DFT results

* In5N4Sb in R3m: MACE-MPA-0 (machine-learned potential) shear modulus (VRH average) 20.81 GPa, VRH Young's modulus 55.12 GPa, C11 118.5 GPa, C12 59.68 GPa, C13 17.35 GPa, C33 73.87 GPa
* Ca2ZnSi in Amm2: r2SCAN intrinsic resistivity at 300 K 34 uOhm cm
* Cr5Al4Si in P4/mmm: PBEsol+SOC net magnetization 1.1 μ_B/atom
* CdHgZn2TeSe3 in Cm: Stillinger-Weber (force field) shear modulus (VRH average) 27.15 GPa, VRH Young's modulus 70.78 GPa, highest phonon frequency at q = 0 for the cell used in the calculation 303.3 1/cm, excess enthalpy over a mechanical mixture of Cm CdHgZn2Te4 and Cm CdHgZn2Se4 -1.799 meV per atom, polycrystalline Poisson's ratio ν (Hill average) 0.303, longitudinal acoustic velocity (polycrystalline average) 3.912 km/s
* Au (gold), +1.5% [111] uniaxial strain, lateral dimensions fixed: optB86b-vdW mean density of states in a window of roughly ±0.2 eV centred on EF 0.291 states/eV per atom, mean Fermi velocity ⟨vF⟩ 13.30 10⁵ m/s, Drude plasma energy ħω_p averaged over directions 8.817 eV, intraband plasma frequency ωp (E ∥ ab) 8.839 eV, intraband plasma frequency ωp (E ∥ c) 8.773 eV, orientation-averaged ρλ product 8.553 10⁻¹⁶ Ω m² [lab value: unstrained Au (Fm-3m): plasma energy 9.03 eV (Drude fit by eye to infrared optical constants), plasma energy 9 eV, plasma energy 8.7 eV]
* Na2PbSnCl6 in R3: r2SCAN+SOC V/N 29 A^3/atom
* CsAuF6 (cesium hexafluoroaurate) in R-3, -3% equibiaxial strain in (10-10), other strain components zero: r2SCAN strain energy per atom 4.313 meV per atom, average in-plane stress (tensile positive) -1.443 GPa
* LuInGa2N4 in I-4: r2SCAN (remark: without LO-TO splitting) highest phonon wavenumber at q = 0 (without LO–TO splitting) 638 1/cm
* RbTaF6 (rubidium hexafluorotantalate) in Fm-3m: r2SCAN (remark: without LO-TO splitting) highest phonon wavenumber at q = 0 (without LO–TO splitting) 693 1/cm
* MnFe2Al3 in P4/mmm, P = 4 GPa: PBEsol net magnetization 0.5 μ_B/atom
* V3Ni in Pm-3n: PBEsol V/N 12 A^3/atom
* In3BP3Sb in Amm2: r2SCAN+SOC V/N 24 A^3/atom
* RhCo2Al3 in P4/mmm: PBEsol+SOC net magnetization 0.0 μ_B/atom
* MgHg3S2Te2 in Amm2: r2SCANh theoretical band gap 0.6 eV
* RhClI2 in C2/m: SCAN+rVV10 V/N 30 A^3/atom
* In4BiSb3 in P-43m: PBEsol highest phonon frequency at q = 0 for the cell used in the calculation 168.8 1/cm, excess enthalpy over a mechanical mixture of F-43m InSb and F-43m InBi 3.769 meV per atom
* Sr2CaLaIr in P4/mmm: HISS (remark: without LO-TO splitting) highest phonon wavenumber at q = 0 (without LO–TO splitting) 140 1/cm
* Mg3Y4Al in P4/mmm: WC mean density of states in a window of roughly ±0.2 eV centred on EF 1.005 states/eV per atom
* Ca3BeN2O in P4/mmm: PBEsol V/N 14 A^3/atom
* CoPtGe2Si2 in R-3m: PET-OMat-S (machine-learned potential) K0 128 GPa
* TaCuAl in Imma: BEEF-vdW V/N 15 A^3/atom
* PtNiGe2 in Pmc2_1: r2SCAN+rVV10 V/N 15 A^3/atom
* LiYSe2 in R3m: TPSS theoretical band gap 1.7 eV
* Ti2S in P6_3/mmc: PBEsol K0 136 GPa
* Ag2ZnIn in R3m: HSEsol theoretical band gap 0.0 eV
* MgLu2O4 in Imma: HSE06 V/N 13 A^3/atom
* BaIrBr6 in R-3m: SCAN mean density of states in a window of roughly ±0.2 eV centred on EF 0.795 states/eV per atom
* ordered Sn0.6Ge0.2Si0.2 in R3m: r2SCAN (remark: without LO-TO splitting) highest phonon wavenumber at q = 0 (without LO–TO splitting) 360 1/cm
* TiN in R3m: r2SCAN ρ0λ within the basal plane 37.54 10⁻¹⁶ Ω m², ρλ figure of merit for c-axis transport 60.69 10⁻¹⁶ Ω m²
* CdZnSn2O6 in R3, using the CoZnSn2O6 cell parameters: r2SCAN (remark: without LO-TO splitting) highest phonon wavenumber at q = 0 (without LO–TO splitting) 687 1/cm
* Sr2CN2F2 in P-3m1, +1% uniaxial strain along [1-100]: optB88-vdW (remark: without LO-TO splitting) highest phonon wavenumber at q = 0 (without LO–TO splitting) 2067 1/cm
* In2AlGaP3As in Cm, biaxially strained by -1% in the (010) plane: r2SCAN strain energy per atom 2.278 meV per atom, average in-plane stress (tensile positive) -1.562 GPa